monoclinic SnPtTe4 (space group #10), -2.4% uniaxial deformation along [010] by PBEsol → distance from tellurium to the furthest atom in its first coordination sphere 2.975 Å, ⟨ε⊥⟩ 0.932 %
InGaP2 (space group P3m1) by PBEsol → mean atomic volume 22.7 Å³/atom
tetragonal Ti2Ag (space group #139), pressurized to 1.5 GPa by PBE → mean atomic volume 17.1 Å³/atom
tetragonal MgLuIn3Tl3 (space group #115) by PBE → mean atomic volume 26.4 Å³/atom
orthorhombic ordered Ta0.25Nb0.75O2 (space group #65) by r2SCAN → mean density of states in a window of roughly ±0.4 eV centred on EF 0.439 states/eV per atom
orthorhombic CuHfTiBi3 (space group #25) by PET-OMat-S (machine-learned potential) (remark: without LO-TO splitting) → ω_max(Γ) 193 cm^-1
orthorhombic PbZrO3 (lead zirconate) (space group #38), -0.8% uniaxial deformation along [100] by r2SCAN → electron effective mass m* 0.36 m₀
AlB5N6 (space group Amm2) by PBE+D3(BJ) → mean atomic volume 9.6 Å³/atom
Cu2CdHfO4 (space group P-3m1) by vdW-DF (remark: doubtful: it includes the strain energy of another functional's geometry) → E_f -1.58 eV per atom
Ta2S5 (space group Pbam) by SevenNet-l3i5+D3(BJ) (machine-learned potential) → mean atomic volume 23.0 Å³/atom
monoclinic ordered Na0.5Li0.5NiO2 (space group #12) by PBE → maximum local spin moment 0.717 μ_B
trigonal TiSnNbS6 (space group #156), -2% uniaxial deformation along [11-20] by PBE+D3(BJ) → mean atomic volume 19.4 Å³/atom
GeSi4 (space group R3m), -1% uniaxial strain along [0001] by PET-OMAD-S (machine-learned potential) → mean atomic volume 20.4 Å³/atom
trigonal NiAg2In (space group #156) by PET-OMat-S (machine-learned potential) → C44 37.01 GPa, Poisson's ratio (Voigt–Reuss–Hill average) 0.355, longitudinal sound speed in the polycrystalline material 3.541 km/s, isotropic aggregate VS 1.680 km/s, Debye temperature from elastic constants 216.4 K
Al2S3 (space group R-3c), +1.5% biaxial strain in the (0001) plane by PBE → mean atomic volume 17.9 Å³/atom
hcp ruthenium, -3.6% biaxial strain parallel to (11-20), zero out-of-plane strain by PBEsol (remark: without LO-TO splitting) → ω_max(Γ) 340 cm^-1
rhombohedral lanthanum aluminate (space group #167), +2.4% uniaxial deformation along [1-100] by LDA → mean atomic volume 10.7 Å³/atom [lab value: unstrained LaAlO3 (R-3c): volume 11.05 Å³/atom (diffraction)]
CaMn4O8 (space group R-3m) by WC → E_f -2.15 eV per atom
hexagonal CsCrSe2O6 (space group #186) by r2SCAN → maximum local spin moment 2.880 μ_B
rhombohedral B2NP (space group #160), +1.6% uniaxial deformation along [0001] by rev-vdW-DF2 → mean atomic volume 9.0 Å³/atom
monoclinic ordered Sn0.25Ge0.75O2 (space group #12), -0.5% uniaxial deformation along [001] by LDA → mean atomic volume 9.8 Å³/atom
rhombohedral YGaN2 (space group #166) by PBE → mean atomic volume 12.2 Å³/atom
rutile MgF2 (space group P42/mnm), +1.6% biaxial strain in the (001) plane, other dimensions held by PBE → mean nearest-neighbor separation 2.029 Å, minimum first-shell distance around Mg 2.029 Å, distance from magnesium to the furthest atom in its first coordination sphere 2.047 Å
rhombohedral ordered MgSe0.5Te0.5 (space group #160) by SevenNet-l3i5 (machine-learned potential) → frequency of the lowest Γ-point optical mode (negative values denote imaginary frequencies) 50.92 cm^-1